DFT results

Within DFT (PBEsol), LaZn4Si3 [P4/mmm, #123] is found to have a volume of 17 Å³ per atom.
Within PET-MAD-S 1.6 (machine-learned potential), MgSiPAs [I2_12_12_1, #24] is found to have a volume of 22 Å³ per atom.
Within DFT (PBEsol), La2Al3Ge [P-6m2, #187] is found to have a volume of 24 Å³ per atom.
Within PET-OMat-S (machine-learned potential), MnCo3Ga4 [P4/mmm, #123] (+1% uniaxial strain parallel to [001]) (remark: doubtful: it relaxed to a cell whose proportions differ from the given one's by over 8%) is found to have a volume of 12 Å³ per atom.
NaLiHfF6 [P312] was studied in PET-MAD-S 1.6 (machine-learned potential), where its volume equals 12 Å³ per atom.
TaNb2P3 [I41md] was studied in DFT (r2SCAN), where its volume equals 16 Å³ per atom.
Within hybrid DFT (HSE06), Na2MnSnSe4 [I-4] (remark: doubtful: it relaxed to a cell whose proportions differ from the given one's by over 8%) is found to have a volume of 30 Å³ per atom.
ZrIn2Ga [I4/mmm, #139] (external pressure of 1 GPa) was studied in DFT-LDA, where its volume equals 19 Å³ per atom.
Within hybrid DFT (HSE06), Ca2MgSi3 [R-3m, #166] is found to have a volume of 20 Å³ per atom.
Mg6ZnO7 [I4/mmm] was studied in DFT (PBEsol), where its volume equals 9 Å³ per atom.
Within DFT-LDA, Na2YBiO4 [P2/m, #10] (external pressure of 7.5 GPa) is found to have a volume of 13 Å³ per atom.
Mg6Se5O [P31m] was studied in PET-OMAD-S+D3(BJ) (machine-learned potential), where its volume equals 22 Å³ per atom.
As measured, GaN (P63mc) has a volume of 11.52 Å³/atom (diffraction). Within DFT (r2SCAN), GaN [P63/mmc] is found to have a volume of 10 Å³ per atom.
Within rMS-RPBEl, MgY2Ni2 [Immm] (at 1.5 GPa) is found to have a volume of 20 Å³ per atom.
Within OFR2, CaYCuAg [F-43m, #216] is found to have a volume of 22 Å³ per atom.
CdZn3Hg2S5Se [Cm, #8] (+1.2% biaxial strain parallel to (001)) was studied in DFT-LDA, where its volume equals 22 Å³ per atom.
CsNaCdS2 [I-4m2, #119] was studied in PET-OMat-S (machine-learned potential), where its volume equals 29 Å³ per atom.
Within DFT (PBEsol), Ni2SeO [Fmmm, #69] is found to have a volume of 13 Å³ per atom.
Within DFT (r2SCAN), zinc titanium nitride (ZnTiN2) [P3m1, #156] is found to have a volume of 11 Å³ per atom.
Ga2STe2 [Cm] was studied in DFT (PBEsol), where its volume equals 28 Å³ per atom.
Within BEEF-vdW, NbAu [P4/mmm] is found to have a volume of 18 Å³ per atom.
ordered In0.75Ga0.25 [I4/mmm, #139] was studied in BEEF-vdW, where its volume equals 27 Å³ per atom.
Within r2SCAN+rVV10, tellurium disulfide (TeS2) [C2, #5] (external pressure of 2 GPa) is found to have a volume of 24 Å³ per atom.
Measurements on PtSi (Pnma) find a volume of 14.79 Å³/atom (diffraction). MnP-type platinum silicide was studied in PET-OMAD-S (machine-learned potential), where its volume equals 15 Å³ per atom.